According to LAK, InAl (Cmcm) has an average band velocity magnitude at E_F of 12.60 10⁵ m/s.

At the SOGGA level, RuCo2Ga (No. 225) shows an incompressibility of 228 GPa.

At the DFT-PBEsol level, SnNbGe2 (Pmc21) shows a min. optical phonon freq. at Γ (imag. as negative) of 63.36 1/cm.

According to GFN1-xTB (tight binding), Pb2SeTe (No. 25) has a min. optical phonon freq. at Γ (imag. as negative) of 15.78 1/cm.

At the DFT-r2SCAN level, Hg5SSe4 (No. 160) shows a min. optical phonon freq. at Γ (imag. as negative) of 15.94 1/cm.

According to DD-PBE0, PbTi2SnO6 (No. 38) ((001)-plane biaxial strain: +1.2%) has a calculated E_g^dir of 2.478 eV.

According to DFT-r2SCAN, RbLiTiF6 (P312) has a min. optical phonon freq. at Γ (imag. as negative) of 65.00 1/cm, an average electronic part of the relative permittivity of 2.052, a n_∞ (orientational average) of 1.432 and a Δn (n_e − n_o) of -0.018.

According to r2SCAN+D3(BJ), F (fluorine) (No. 176) (remark: doubtful: two programs disagree under rVV10) has an atomic volume of 16 Å^3/atom.

At the DFT-r2SCAN level, Ti4CN3 (No. 65) (remark: without LO-TO splitting) shows a highest optical phonon frequency at Γ of 691 1/cm.

According to DFT-PBEsol, W2TiSiC4 (No. 156) ((0001)-plane biaxial strain: +1%) has an atomic volume of 12 Å^3/atom.

According to r2SCAN+rVV10, Au2Mn (C2/m) has a magnetic moment of 1.4 μB/atom. Measurements on Au2Mn (tetragonal, I4/mmm) find a saturation moment per atom of 1.13 μB (in a saturating field, field-induced ferromagnetic state, fields up to 300 kOe, pulsed-field magnetization).

According to DFT-r2SCAN, MoPtNi2 (Pmm2) has a heat of formation of -0.1 eV/atom.

At the EAM (force field) level, TaPd (P4/nmm) (-3% biaxial strain in the (001) plane) (remark: doubtful: it relaxed to a cell whose proportions differ from the given one's by over 8%) shows an atomic volume of 17 Å^3/atom.

At the SCAN level, Mg3HgTe4 (No. 215) shows a calculated electronic band gap of 1.4 eV.

According to evGW@r2SCAN, BaSbO3 (No. 148) ((11-20)-plane biaxial strain: -2.25%) has a calculated electronic band gap of 1.9 eV. Experiment gives unstrained BaSbO3 (breathing-distorted cubic perovskite, Fm-3m) a smallest direct gap of 2.54 eV (powder, 300 K, diffuse reflectance spectroscopy).

At the DFT-HSE06 level, V4GaC2As (No. 187) shows a mean density of states in a window of roughly ±0.2 eV centred on E_F of 0.392 states/eV per atom.

According to rev-vdW-DF2, BaIr2As2 (I4/mmm) has a heat of formation of -0.5 eV/atom.

At the DFT-HSE06 level, CrB-type yttrium monosilicide shows a mean density of states in a window of roughly ±0.2 eV centred on E_F of 0.420 states/eV per atom and an average band velocity magnitude at E_F of 5.526 10⁵ m/s.

According to MACE-MPA-0 (machine-learned potential), MgHf2Ti (No. 123) (remark: without LO-TO splitting) has a highest optical phonon frequency at Γ of 239 1/cm.

At the r2SCAN+D3(BJ) level, Hf3PtSe8 (No. 164) shows a unit-cell parameter a of 3.737 Å, a c of 24.11 Å, a theoretical density of 7.756 g/cm3 and a mean nearest-neighbor separation of 2.627 Å.

At the DFT-r2SCAN level, Sb2Se3 (R-3c) shows a theoretical density of 5.124 g/cm3, a mean nearest-neighbor separation of 2.741 Å, a unit-cell parameter a of 7.510 Å, a c of 19.13 Å and an average nearest-neighbor distance at the 6-coordinate Sb site of 2.910 Å. Measurements on Sb2Se3 (orthorhombic, Pnma) find a density of 5.81 g/cm³ (298 K).

At the rev-vdW-DF2 level, Ba2Ag (No. 139) shows a min. optical phonon freq. at Γ (imag. as negative) of 52.54 1/cm.

At the DFT-r2SCAN level, Hf5Sc3In (Fmm2) shows a mean density of states in a window of roughly ±0.4 eV centred on E_F of 1.179 states/eV per atom, a highest phonon frequency at q = 0 for the cell used in the calculation of 215.6 1/cm and an enthalpy of mixing ΔH_mix from the I4/mmm end members Sc8In and Hf8In of 43.98 meV/atom.

At the r2SCAN+rVV10 level, MnGa4 (No. 229) ((001)-plane biaxial strain: +2%) shows a mean density of states in a window of roughly ±0.4 eV centred on E_F of 0.252 states/eV per atom, a largest atomic spin magnetic moment of 2.068 Bohr magnetons, a ΔE vs. the undeformed cell of 7.586 meV/atom and a half-trace of the in-plane stress tensor (compression negative) of 3.452 GPa. In the lab, MnGa4 (Im-3m) shows an ordered moment of 0.8 μB (for Mn, at 1.5 K, by neutron powder diffraction, on a polycrystal).